{"compound": "W2GeSi3", "space_group": "P4mm", "system": "(110) surface, 9.2 Å film", "method": "DFT (r2SCAN)", "remark": "doubtful", "density of states within about 0.2 eV of the Fermi energy [states/eV per atom]": 0.453}
{"compound": "Mg6CdFeO8", "space_group": "#123", "system": "neutral O vacancy (next to 1 Cd, 1 Fe and 4 Mg), 32-site supercell", "method": "DFT (PBE)", "avg. 1NN radial relaxation around the defect (+ outward, − inward) [Å]": -0.082, "maximum host-atom displacement Δr_max [Å]": 0.709}
{"compound": "Zn4SSeTe2", "space_group": "#38", "method": "DFT (PBE)", "bulk modulus B [GPa]": 51}
{"compound": "TiN(001) surface", "system": "d_slab = 6.3 Å", "method": "AM05", "density of states within about 0.2 eV of the Fermi energy [states/eV per atom]": 0.388}
{"compound": "WO2F2", "space_group": "#26", "system": "2D sheet, layer number N = 1", "method": "DFT (PBE)", "calculated lowest direct band-gap energy E_dir [eV]": 3.016}
{"compound": "BaSrZrTiO6", "space_group": "#216", "method": "PW91", "remark": "doubtful", "harmonic mean of the directional hole effective masses [mₑ]": 1.220}
{"compound": "HfTiO4", "space_group": "#4", "method": "SevenNet-0 (machine-learned potential)", "average volume per atom [Å³/atom]": 10.8}
{"compound": "SnS(010) surface", "space_group": "#62", "system": "d_slab = 6.0 Å", "method": "MS2", "remark": "doubtful: it includes the strain energy of another functional's geometry", "specific surface energy [J m-2]": 0.47}
{"compound": "Si5C3", "space_group": "#6", "system": "substitutional As on the Si site (site 4 of 5), sublattice concentration 1/20", "method": "DFT-LDA", "ΔE_sub [eV]": 0.85}
{"compound": "NbSi3C4", "space_group": "#160", "system": "neutral C vacancy (site 2 of 4), 32-site supercell", "method": "DFT (r2SCAN)", "remark": "doubtful: the average over energy may be far from the value at the Fermi level itself, and can even change the other way", "density of states within about 0.4 eV of the Fermi energy [states/eV per atom]": 0.233}
{"compound": "Mg2Ga3AlO8", "space_group": "#44", "system": "neutral Mg vacancy, 28 atoms per supercell, pure elements as reference", "method": "PW91", "remark": "doubtful: it includes the strain energy of another functional's geometry", "formation enthalpy [eV]": 8.68}
{"compound": "PdNi3", "space_group": "Pmmn", "system": "(100) surface, 4.1 Å film", "method": "DFT-LDA", "remark": "doubtful: it includes the strain energy of another functional's geometry", "specific surface energy [J m-2]": 2.40}
{"compound": "TaAs2", "space_group": "C2/m", "method": "PET-OMAD-S (machine-learned potential)", "average volume per atom [Å³/atom]": 17.7}
{"compound": "WMo(001) surface", "space_group": "#11", "system": "d_slab = 10.3 Å", "method": "DFT (PBEsol)", "specific surface energy [J m-2]": 3.69}
{"compound": "Ta2NbC3", "space_group": "C2/m", "method": "DFT (PBEsol)", "average volume per atom [Å³/atom]": 11.0}
{"compound": "Ga3AsSb2(11-20) surface", "space_group": "#156", "system": "d_slab = 6.3 Å", "method": "PET-OMat-S (machine-learned potential)", "specific surface energy [J m-2]": 0.46}
{"compound": "GeBiSb3Te7", "space_group": "#156", "system": "neutral Sb vacancy (site 2 of 3), 36-site supercell", "method": "vdW-DF-cx", "remark": "doubtful", "total magnetic moment per cell [Bohr magnetons]": 0.002, "maximum atom-resolved spin moment [Bohr magnetons]": 0.000}
{"compound": "Cd2HgS2Se(11-20) surface", "space_group": "#156", "system": "d_slab = 6.4 Å", "method": "BLYP", "ionization energy [eV]": 5.31}
{"compound": "h-MgO(0001) surface", "system": "d_slab = 6.3 Å", "experiment": "MgO (rocksalt, Fm-3m): electron affinity 0.85 eV (300 K)", "method": "DFT (PBEsol)", "conduction band minimum below the vacuum level [eV]": 2.36}
{"compound": "In2AlPSb2", "space_group": "Cm", "system": "(010) surface, 4.4 Å film", "method": "DFT (PBEsol)", "specific surface energy [J m-2]": 0.47}
{"compound": "TiSnSe(11-20) surface", "space_group": "#156", "system": "d_slab = 6.7 Å", "method": "DFT-LDA", "remark": "doubtful: it includes the strain energy of another functional's geometry", "specific surface energy [J m-2]": 0.94}
{"compound": "WMoIn2As2(100) surface", "space_group": "#12", "system": "d_slab = 9.3 Å", "method": "optB86b-vdW", "density of states within about 0.2 eV of the Fermi energy [states/eV per atom]": 0.750}
{"compound": "BaCoF4", "space_group": "Cmc21", "system": "neutral Cu interstitial, 24-atom cell", "method": "DFT (PBE)", "total magnetic moment per cell [Bohr magnetons]": 11, "maximum atom-resolved spin moment [Bohr magnetons]": 2.615}
{"compound": "Sb4S3Se3", "space_group": "Pmc21", "experiment": "Sb4S3Se3 (alloy, Pnma): band gap 1.33 eV (nanostructure, optical absorption)", "method": "HSE06@PBE", "calculated energy gap [eV]": 1.33}